First-principles data

| crystal | symmetry | case | measured | theory | remark | result |
|---|---|---|---|---|---|---|
| Ba8LaYS10 | P4 | - | - | r2SCAN meta-GGA | - | density of states within about 0.4 eV of the Fermi energy 0.264 states/eV per atom |
| Mg₃Pb₂S₄Se | R3m | - | - | EV93 | doubtful | hole eff. mass (directional harmonic avg.) 2.856 m₀ |
| AlGa₄Ir | I4/mcm | - | - | DFT (PBEsol) | - | atomic volume 16.4 A^3/atom |
| GeSSe | Ima2 | - | - | rVV10 | - | lowest optical-branch frequency at the BZ center (negative for an imaginary mode) 65.97 cm-1 |
| Co₃Si | Cmcm | - | - | OFR2 | - | magnetic moment 0.76 μ_B/atom |
| NiCu₂MnTe₄ | P4̄2m | - | - | PET-OMat-S (machine-learned potential) | - | θD from the mean sound velocity 159.4 K |
| AuTlS₂ | Cmcm | - | - | r2SCAN meta-GGA | - | hole eff. mass (directional harmonic avg.) 0.718 m₀ |
| MgCdMo2O8 | P2 | - | - | r2SCAN+rVV10 | - | effective mass of electrons 1.77 m₀ |
| Al₄CuNi₂ | R3̄m | - | - | HSE06 hybrid DFT | - | density of states within about 0.2 eV of the Fermi energy 0.264 states/eV per atom |
| CoPt6In | P4/mmm | -0.5% biaxial strain in the (001) plane | - | MACE-MPA-0 (machine-learned potential) | not the ground state | energy difference ΔE with respect to the unstrained lattice 0.536 meV per atom; direction-averaged in-plane stress σip (positive for tension) -1.115 GPa |
| Sn₂SeO₅ | P4̄2₁c | - | - | r2SCAN meta-GGA | - | hole eff. mass (directional harmonic avg.) 1.817 m₀ |
| C4H5N3O2 | P1 | at 2 GPa | C4H5N3O2 (P1) at ambient pressure: volume = 9.69 Å³/atom (105 K, diffraction) | HSE06+D3 | - | atomic volume 8.6 A^3/atom |
| BaHgSb2 | P4/nmm | - | - | HSE06 hybrid DFT | doubtful | density of states within about 0.2 eV of the Fermi energy 0.149 states/eV per atom |
| PbCdSnS3 | P3m1 | - | - | r2SCAN meta-GGA | - | volumetric mass density 6.223 g/cm3; average nearest-neighbor distance ⟨dNN⟩ 2.841 angstrom; a 4.071 angstrom; unit-cell edge length c 9.939 angstrom; avg. NN distance at the S site (6 neighbors) 2.878 angstrom |
| CoPtRu2Al4 | P4mm | - | - | r2SCAN meta-GGA | - | density of states within about 0.2 eV of the Fermi energy 0.467 states/eV per atom; Voigt–Reuss–Hill shear modulus 108.3 GPa; Hill Young's modulus EH 277.0 GPa; elastic modulus C11 312.1 GPa; elastic modulus C12 165.0 GPa; elastic modulus C13 139.6 GPa |
| Pt₅Ir | C2/m | P = 12 GPa | - | HSE06 hybrid DFT | - | atomic volume 14.4 A^3/atom |
| TlMgSbBr6 | P-31c | - | - | r2SCAN0 | - | calculated band gap 4.25 eV |
| Pd₅IrSi₃ | I4̄m2 | - | - | HSE06 hybrid DFT | - | ΔEf -0.78 eV per atom |
| Mg₄SSe₂Te | C222 | ordered C222 structure | - | SCAN | doubtful: it includes the strain energy of another functional's geometry | ΔEf -1.37 eV per atom |
| Li3CeSb2 | P-3m1 | - | - | MGGAC | - | E_onset (α = 10 μm⁻¹) 1.532 eV; reflectivity R(λ = 589 nm) 37.83 %; n at 589 nm 3.731; optical extinction coefficient at a wavelength of 589 nm 1.273; n at 193 nm 1.892; optical extinction coefficient at a wavelength of 193 nm 2.358 |
| Ga₂MnSbO₈ | Cmmm | P = 15 GPa | - | HSEsol | - | magnetic moment 0.17 μ_B/atom |
| In₄GaP₂As₃ | R3m | - | - | HSE06 hybrid DFT | doubtful: it includes the strain energy of another functional's geometry | ΔEf -0.36 eV per atom |
| PtIrRuMo₃ | Amm2 | P = 12 GPa | - | PET-OMAD-S (machine-learned potential) | - | atomic volume 14.0 A^3/atom |
| MoWNbSe₆ | Cm | -2% equibiaxial strain in (010) | - | rVV10 | - | density of states within about 0.2 eV of the Fermi energy 0.443 states/eV per atom; energy difference ΔE with respect to the unstrained lattice 6.369 meV per atom; direction-averaged in-plane stress σip (positive for tension) -2.454 GPa |